Calculated properties

- hexagonal PbClF (space group P-6m2, no. 187): HSE06 theoretical smallest valence-to-conduction band separation at the same k-point 4.05 eV; vs measured: PbClF (P4/nmm): band gap 5.2 eV (single crystal, reflection spectroscopy)
- HoCu3Br6 (space group R3): HSE06 (remark: 4f levels left out) theoretical smallest valence-to-conduction band separation at the same k-point 3.96 eV